Compound  Symmetry  Case  Method  Remark  Highest phonon wavenumber at q = 0 (without LO–TO splitting) [cm^-1]  measured
BiInSb₂Te₆  Imm2, no. 44  -  r2SCAN  without LO-TO splitting  137  -
ScTiP₂  R3̄m, no. 166  -  PBEsol  without LO-TO splitting  379  -
Rb₂HfCl₂I₄  C2/m, no. 12  +1% uniaxial strain along [100], other dimensions held  HSEsol  without LO-TO splitting  297  -
β-MgAgSb  P4/nmm  +2.25% biaxial strain in the (100) plane, other dimensions held  CHGNet 0.3.0 (machine-learned potential)  without LO-TO splitting  102  -
L10 NbIr  -  -  PBEsol  without LO-TO splitting  210  -
Cd2SiS4  I-42m  +3% uniaxial strain along [100], other dimensions held  PBEsol  without LO-TO splitting  518  -
Cu2Al3  P-3m1  -  HSE06  without LO-TO splitting  347  -
Ba₂MgS₂Br₂  I4/mmm, no. 139  -  PET-OMat-S+D3(BJ) (machine-learned potential)  without LO-TO splitting  378  -
Co₄PtAl₅  P4/mmm, no. 123  +2.25% shear strain between [110] and [001]  MACE-MPA-0 (machine-learned potential)  without LO-TO splitting  364  -
TaRu3Co2  P-6m2  -  PBEsol  without LO-TO splitting  294  -
pyrite-type SnN₂  -  -  LDA  without LO-TO splitting  936  -
orthorhombic Sb2Se3  Pnma  -1% biaxial strain in the (010) plane  SevenNet-0+D3(BJ) (machine-learned potential)  without LO-TO splitting  194  Sb2Se3 (Pnma): highest zone-centre phonon 213 cm⁻¹ (at 300 K, by Raman spectroscopy, on a single crystal)
SrSnF₆  R3̄m, no. 166  -  PBEsol+U  without LO-TO splitting  578  -
SmCu₂Ge₂  I4/mmm, no. 139  -  MACE-MPA-0 (machine-learned potential)  not the ground state; without LO-TO splitting  230  -
BaScSiF  P4/nmm, no. 129  +1.5% biaxial strain in the (100) plane  HISS  without LO-TO splitting  325  -
Au₃Cu₅  Cmmm, no. 65  at 9 GPa  PET-MAD-S 1.6 (machine-learned potential)  without LO-TO splitting  231  -